First-principles data

[an estimate of Ce³⁺'s light (PBEsol ΔSCF and a learned potential's force constants, scaled to measurement)] Li₈Sr₃Ca₃Si₄N₁₂ (No. 3): estimated Eem (Ce³⁺, 5d→4f) = 2.18 eV
[r2SCAN] YCu₃Ga₂Rh₂O₁₂ (No. 201): D_calc = 6.87 g cm⁻³, energy relative to the most stable decomposition products = 38 meV per atom, cohesion energy = 4.84 eV/atom
[r2SCAN+rVV10] LiV₂Te₃ (No. 182): calculated VBM–CBM gap = 0.00 eV
[r2SCAN+rVV10] In₂Ga₃AlAs₆ (No. 1), (100) face: specific surface energy = 0.71 J/m^2
[r2SCAN] zinc aluminate spinel (No. 227): D_calc = 4.62 g cm⁻³, energy relative to the most stable decomposition products = -66 meV per atom, cohesion energy = 5.76 eV/atom; vs observed: density = 4.62 g/cm³ (gahnite)
[HSE06] Cd₄Te₃Se (No. 25): calculated Eg (direct) = 1.39 eV, calculated fundamental gap including spin–orbit effects = 1.15 eV
[HSE06] CaTa₂O₆ (calcium metatantalate) (No. 62): calculated VBM–CBM gap = 5.15 eV; vs observed: CaTa2O6 (phase not stated): band gap = 4.0 eV
[r2SCAN+rVV10] beta-molybdenum disilicide: D_calc = 6.36 g cm⁻³, energy relative to the most stable decomposition products = 31 meV per atom, cohesion energy = 5.68 eV/atom; vs observed: density = 6.29 g/cm³ (C40, hexagonal, X-ray)